## Ba1 Ga2 O8 Si2 in C2/c
RPBE results
remark: of the electrons alone, at long wavelengths
refractive index (RI): 1.67
birefringence Δn: 0.0108

## stibnite-type bismuth sulfide
BLYP results
remark: it relaxed far from the starting structure; of the electrons alone, at long wavelengths
refractive index (RI): 2.94
birefringence Δn: 1.09

## trigonal selenium in P3221
DFT (r2SCAN) results
remark: of the electrons alone, at long wavelengths
refractive index (RI): 2.86
birefringence Δn: 0.769
lab value: refractive index = 2.9 (hexagonal, at 4000 nm, in the basal plane), size of the birefringence = 1.04 (trigonal)

## NaCl-type strontium sulfide
DFT-PBEsol results
remark: of the electrons alone, at long wavelengths
refractive index (RI): 2.20
birefringence Δn: 0.000
lab value: refractive index = 2.107 (at 589 nm, 298 K)

## Bi2Mo3O12 in P21/c, on the r2SCAN structure
r2SCAN with independent particles and HSE06's gap, at 589 nm results
refractive index (RI): 2.40
birefringence Δn: 0.145

## chalcopyrite AgGaS2 in I-42d
DFT (r2SCAN) results
remark: of the electrons alone, at long wavelengths
refractive index (RI): 2.50
birefringence Δn: 0.0608
lab value: refractive index = 2.4 (chalcopyrite, mid-infrared), size of the birefringence = 0.053 (single crystal, negative uniaxial)

## TbFeO3 in Pnma, on the r2SCAN structure
hybrid DFT (HSE06) results
remark: on the structure from r²SCAN, of the electrons alone, at long wavelengths
refractive index (RI): 2.24
birefringence Δn: 0.0478

## neodymium aluminate (NdAlO3) in R-3c
B3LYP results
remark: of the electrons alone, at long wavelengths
refractive index (RI): 2.00
birefringence Δn: 0.0271

## Be3Al2Si6O18 beryl
B3LYP results
remark: of the electrons alone, at long wavelengths
refractive index (RI): 1.54
birefringence Δn: 0.00374
lab value: refractive index = 1.598 (beryl, at 589 nm), size of the birefringence = 0.006 (beryl, at 589 nm, uniaxial negative)

## potassium iodide (KI) in Fm-3m
RPBE results
remark: of the electrons alone, at long wavelengths
refractive index (RI): 1.61
birefringence Δn: 0.000
lab value: refractive index = 1.6581 (cubic, at 656 nm)

## YAG (Y3Al5O12) in Ia-3d, on the r2SCAN structure
hybrid DFT (HSE06) results
remark: on the structure from r²SCAN, of the electrons alone, at long wavelengths
refractive index (RI): 1.82
birefringence Δn: 0.000
lab value: refractive index = 1.82 (garnet, cubic, at 1064 nm)

## hexagonal lithium iodate, geometry optimized with r2SCAN
r2SCAN with independent particles and HSE06's gap, at long wavelengths results
refractive index (RI): 1.92
birefringence Δn: 0.209
lab value: refractive index = 1.86 (single crystal), size of the birefringence = 0.15 (α, single crystal, approximate, no - ne)

## AlSb in F-43m
DFT (LDA) results
remark: of the electrons alone, at long wavelengths
refractive index (RI): 3.42
birefringence Δn: 0.000
lab value: refractive index = 3.3 (cubic, at 1058 nm)

## cubic diamond (carbon)
r2SCAN0 results
remark: of the electrons alone, at long wavelengths
refractive index (RI): 2.35
birefringence Δn: 0.000
lab value: refractive index = 2.42 (diamond, visible light); C (graphite, P63/mmc): size of the birefringence = 0.5 (single crystal)

## β-lithium gallate
B3LYP results
remark: of the electrons alone, at long wavelengths
refractive index (RI): 1.73
birefringence Δn: 0.0316
lab value: refractive index = 1.7589 (single crystal, at 620 nm, middle principal value)

## 6H-perovskite Ba3MgSb2O9
DFT (r2SCAN) results
remark: of the electrons alone, at long wavelengths
refractive index (RI): 1.92
birefringence Δn: 0.0293

## dysprosium gallium garnet (Dy3Ga5O12) in Ia-3d
DFT-PBEsol results
remark: of the electrons alone, at long wavelengths
refractive index (RI): 2.05
birefringence Δn: 0.000

## Ca2MgSi2O7 in P-421m
revPBE+D3 results
remark: of the electrons alone, at long wavelengths
refractive index (RI): 1.70
birefringence Δn: 0.0119
lab value: refractive index = 1.63 (akermanite, at 589 nm, single value for birefringent crystal), size of the birefringence = 0.008 (åkermanite, at 589 nm, approximate value)

## lithium copper vanadate (LiCuVO4) in Imma
HSE06+D3 results
remark: of the electrons alone, at long wavelengths
refractive index (RI): 2.06
birefringence Δn: 0.205

## rock-salt ytterbium monosulfide in Fm-3m
HSE06+D3 results
remark: of the electrons alone, at long wavelengths
refractive index (RI): 2.69
birefringence Δn: 0.000

## wurtzite beryllium oxide
RPBE results
remark: of the electrons alone, at long wavelengths
refractive index (RI): 1.76
birefringence Δn: 0.0185
lab value: refractive index = 1.72 (hexagonal, at 589 nm), size of the birefringence = 0.014 (single crystal)

## orthorhombic lanthanum gallate in Pnma
hybrid DFT (HSE06) results
remark: of the electrons alone, at long wavelengths
refractive index (RI): 2.09
birefringence Δn: 0.0286

## rock-salt nickel oxide
revPBE results
remark: of the electrons alone, at long wavelengths
refractive index (RI): 3.93
birefringence Δn: 0.000
lab value: refractive index = 2.37 (at 671 nm), size of the birefringence = 0.003 (at 590 nm, thin layer, single antiferromagnetic domain below Néel temperature, optic axis [111], approximate)

## alpha-TeO2 in P41212
BLYP results
remark: of the electrons alone, at long wavelengths
refractive index (RI): 2.26
birefringence Δn: 0.131
lab value: refractive index = 2.35, size of the birefringence = 0.16 (paratellurite, single crystal, at 589 nm)

## α-germanium monosulfide
PBE+D3 results
remark: D3 may have made this false; of the electrons alone, at long wavelengths
refractive index (RI): 3.51
birefringence Δn: 0.116
lab value: refractive index = 3.267 (at 589 nm)

## γ'-Bi2MoO6
DFT (LDA) results
remark: of the electrons alone, at long wavelengths
refractive index (RI): 2.46
birefringence Δn: 0.0473

## huebnerite manganese tungstate
PBEsol+U results
remark: of the electrons alone, at long wavelengths, on the crystal relaxed again in that, with a U of 3.9 eV on Mn and 6.2 eV on W
refractive index (RI): 2.29
birefringence Δn: 0.167
lab value: refractive index = 2.22 (huebnerite, at 589 nm), size of the birefringence = 0.13 (hübnerite, single crystal, at 589 nm)

## yttrium gallium garnet (Y3Ga5O12) in Ia-3d
hybrid DFT (HSE06) results
remark: of the electrons alone, at long wavelengths
refractive index (RI): 1.91
birefringence Δn: 0.000
lab value: refractive index = 1.919 (at 589 nm)

## NaI in Fm-3m
HSEsol results
remark: of the electrons alone, at long wavelengths
refractive index (RI): 1.80
birefringence Δn: 0.000
lab value: refractive index = 1.85 (emission peak 415 nm)

## Sr3Ga3TaSi2O14 in P321
DFT (r2SCAN) results
remark: of the electrons alone, at long wavelengths
refractive index (RI): 1.80
birefringence Δn: 0.0588

## BaNd2ZnO5 in I4/mcm
B3LYP results
remark: of the electrons alone, at long wavelengths
refractive index (RI): 2.03
birefringence Δn: 0.0146

## wurtzite GaN in P63mc, on the r2SCAN structure
r2SCAN with independent particles and r2SCAN's gap, at long wavelengths results
refractive index (RI): 2.32
birefringence Δn: 0.0298
lab value: refractive index = 2.33 (wurtzite, visible range)